Simulation summary

| formula | space group | case | functional | remark | result | expt. |
|---|---|---|---|---|---|---|
| alpha-CsPbI3 | - | at 0.5 GPa | PBEsol | - | a-axis length 6.205 Å; volumetric mass density 5.010 g/cm^3; mean distance to the closest neighbouring atom 3.360 Å; distance from lead to the closest atom in its first coordination shell 3.103 Å; first-shell Pb bond distance (max.) 3.103 Å; volumetric strain -2.674 % | CsPbI3 (cubic perovskite, Pm-3m) at ambient pressure: a = 6.289 Å |
| BaMnF4 | Cmc21, #36 | - | PBE | - | volume 16.5 Å3/atom | volume = 15.93 Å³/atom (255 K, diffraction) |
| Zr2HfNb2N5 | R3m, #160 | - | AM05 | doubtful | electronic DOS in a window of about ±0.2 eV centered on the Fermi energy 0.312 states/eV per atom | - |
| GeS2 | - | 2D sheet, -1.5% uniaxial strain in its plane, at right angles to a shortest lattice vector | r2SCAN | - | valence band maximum below the vacuum level 5.80 eV | - |
| L10 FePt | P4/mmm, #123 | - | PBEsol | - | volume 13.4 Å3/atom | volume = 13.70 Å³/atom (diffraction) |
| VO2 | Pmc21, #26 | +4.5% biaxial strain in the (001) plane | revTPSS | not the ground state | volume 11.1 Å3/atom | unstrained VO2 (P21/c): volume = 9.79 Å³/atom (diffraction) |
| Mo4IrPt3 | Pmm2, #25 | -0.75% biaxial strain in the (001) plane | LDA | - | electronic DOS in a window of about ±0.2 eV centered on the Fermi energy 0.584 states/eV per atom; average in-plane normal stress (+ tensile, − compressive) -5.180 GPa | - |
| Ta6AlGeC4 | P-6m2, #187 | - | PET-OMAD-S (machine-learned potential) | without LO-TO splitting | highest optical phonon frequency at Γ 646 cm^-1 | - |
| ordered Sn0.25Si0.25Ge0.5 | P-4m2, #115 | - | PBEsol | - | volume 24.7 Å3/atom | - |
| CdNi2O4 | I41/a | - | BLYP | - | net magnetic moment μ 0.28 μB/atom | - |
| Sc2Ge2Te5 | P-3m1, #164 | +2% uniaxial strain along [1-100] | PBEsol0 | doubtful: it includes the strain energy of another functional's geometry | strain energy 4.828 meV atom⁻¹ | - |
| TaNb2C3 | Cm, #8 | - | PET-MAD-S 1.6 (machine-learned potential) | - | VRH shear modulus G 82.31 GPa; Young's modulus E in the Hill approximation 220.6 GPa; Poisson's ratio from the Hill-averaged bulk and shear moduli 0.340; longitudinal sound velocity vl (polycrystalline) 5.957 km/s; polycrystalline transverse sound velocity 2.932 km/s; Debye temperature (elastic) 432.5 K | - |
| W3Mo2 | Fmmm | -3% biaxial strain in the (001) plane, other dimensions held | SCAN | - | electronic DOS in a window of about ±0.2 eV centered on the Fermi energy 0.481 states/eV per atom | - |
| MgZnSn2O6 | R3 | - | MACE-MPA-0 (machine-learned potential) | - | volume 11.8 Å3/atom | - |
| CoNiSi | F-43m, #216 | on the lattice of PtNiSi | rSCAN | - | calculated E_gap 0.00 eV | - |
| B2 TiAu | Pm-3m, #221 | - | EAM (force field) | - | VRH shear modulus G 19.27 GPa; Young's modulus E in the Hill approximation 55.12 GPa; elastic tensor component C11 133.6 GPa; elastic tensor component C12 131.1 GPa; elastic tensor component C44 58.52 GPa | - |
| BiAuNAs | R3m, #160 | at 3 GPa | PBEsol | - | electronic density of states at the Fermi level N(EF) 0.657 states/eV per atom; average vF 3.780 10⁵ m/s | - |
| TaHfS2Se2 | P-6m2 | on the lattice of TaMoS2Se2 | rev-vdW-DF2 | - | electronic DOS in a window of about ±0.2 eV centered on the Fermi energy 0.593 states/eV per atom | - |
| Fe2SiP | Pmc21, #26 | spins alternating (100) planes | PBE | - | electronic DOS in a window of about ±0.2 eV centered on the Fermi energy 0.740 states/eV per atom; largest local magnetic moment (spin contribution) 0.000 μB; energy relative to the ferromagnetically initialized state 3.16 meV per Fe atom | - |
| SiAl2 | P-3m1, #164 | - | PBEsol | - | formation enthalpy 0.10 eV per atom | - |
| SnSi5C6 | P3m1 | - | PBE | - | lowest zone-center optical phonon frequency (negative if imaginary) 90.19 cm^-1 | - |
| ordered Mg0.2Zn0.8S | R3m, #160 | - | mBJ | - | harmonic average of the effective mass of holes over crystal directions 0.685 mₑ | - |
| MgP2SnS6 | - | 2D sheet, +0.8% biaxial strain in its plane | HSE06@PBE | - | calculated E_gap 2.65 eV | - |
| Sn3GeSi2N8 | Pm, #6 | at 6 GPa | LDA | - | volume 12.5 Å3/atom | - |
| NdMn2Si2 | I4/mmm, #139 | +2% uniaxial strain along [001], other dimensions held | PBEsol | - | net magnetic moment μ 1.34 μB/atom | unstrained NdMn2Si2 (ThCr2Si2 type, I4/mmm): saturation moment per atom = 1.03 μB (powder, 4.2 K, at 20 kOe, Faraday method) |
| GdCo6Ge6 | Cmcm, #63 | - | PBE+U | - | largest local magnetic moment (spin contribution) 6.910 μB | - |
| NbSnS4 | P2/m, #10 | - | rVV10 | doubtful: it includes the strain energy of another functional's geometry | formation enthalpy -0.73 eV per atom | - |
| PbCdS2 | Cm | - | LDA | - | calculated E_gap 0.76 eV | - |
| Pb3SnTi2O9 | P4/mmm, #123 | - | PBE0 | - | calculated minimum direct energy gap 3.710 eV | - |
| Rb2TiCl4Br2 | Imm2, #44 | on the lattice of Cs2TiCl4Br2 | PBEsol | - | mean distance to the closest neighbouring atom 2.665 Å; ⟨dNN⟩ (Rb site, 12-fold coordination) 3.666 Å | - |
| SnGeBi4Te8 | - | 2D sheet | WC | - | electron affinity (EA) 4.33 eV | - |
| B2 CoFe | - | +2% biaxial strain in the (001) plane | PBE | - | volume 11.7 Å3/atom | unstrained CoFe (Pm-3m): volume = 11.66 Å³/atom (diffraction) |